Simulation summary

Calculations on HfMoTiN$_{3}$ (Imm2) ((001) biaxial strain, ε = +2%) with DFT-PBE yield a computed bandgap energy of 0.00 eV. With HSE06@PBE, we obtain for ordered Mg$_{0.5}$Zn$_{0.5}$S$_{0.5}$Se$_{0.5}$ (P3m1) (at 1.5 GPa) a computed bandgap energy of 3.04 eV. With PBEsol+D3(BJ), we obtain for LiC (F$\bar{4}$3m) a computed bandgap energy of 0.00 eV. Calculations on GeSiO4 (C2/m) (at 6 GPa) with HSE06@PBE yield a computed bandgap energy of 5.27 eV. Calculations on W2Se3Te (P3m1) (P3m1 order with 6% unlike pairs) with HSE06@PBE yield a computed bandgap energy of 1.25 eV. When unstrained GaAs (zincblende, F-43m) is measured, the band gap is 1.42 eV (297 K, earlier measurement quoted from literature). With GW (G0W0@PBEsol), we obtain for zinc-blende gallium(III) arsenide (F$\bar{4}$3m) (under biaxial strain of -3% in the (001) plane, other dimensions fixed) a computed bandgap energy of 1.29 eV. Calculations on MoSTe (P6$_{3}$mc) with HSEsol yield a computed bandgap energy of 0.75 eV. Measurements on unstrained AlP (sphalerite, F-43m) find a band gap of 2.5 eV (298 K). Calculations on 2H-aluminium phosphide (in the unit cell of GaP) with PBE0@PBE yield a computed bandgap energy of 3.35 eV. With HSE06@PBE, we obtain for SnSi4C5 (P3m1) (+0.75% biaxial strain in the (0001) plane) a computed bandgap energy of 1.80 eV. With DFT (r2SCAN), we obtain for PdNi$_{3}$ (P4/mmm) a computed bandgap energy of 0.00 eV. When unstrained GeBi2Te4 (R-3m) is measured, the band gap is 0.23 eV. Calculations on GeBi2Te4 (R-3m) (-3% biaxial strain in the (0001) plane, other dimensions held) with hybrid DFT (HSE06) yield a computed bandgap energy of 0.77 eV. In the lab, Si0.5Ge0.5 (alloy, amorphous) shows an optical gap of 1.43 eV (film, hydrogenated a-Si,Ge:H, about 50 at.% Ge, magnetron sputtered, Tauc plot). Calculations on ordered Si$_{0.5}$Ge$_{0.5}$ (P3m1) with AM05 (remark: doubtful: the gap is so narrow that the bands may be crossed or inverted) yield a computed bandgap energy of 0.12 eV.